First-principles data

[PBE] La2MnAlS6 (space group P4/mmm) (remark: doubtful): D(E) averaged from about 0.2 eV below to about 0.2 eV above E_F = 0.110 states/eV per atom, spin polarisation in the vicinity of the Fermi level = 17.11 %, largest local spin magnetic moment μ_spin = 3.550 μ_B
[PBE] B1 ScSb: compression modulus = 67 GPa; vs expt.: bulk modulus 58 GPa (powder, synchrotron X-ray diffraction under pressure)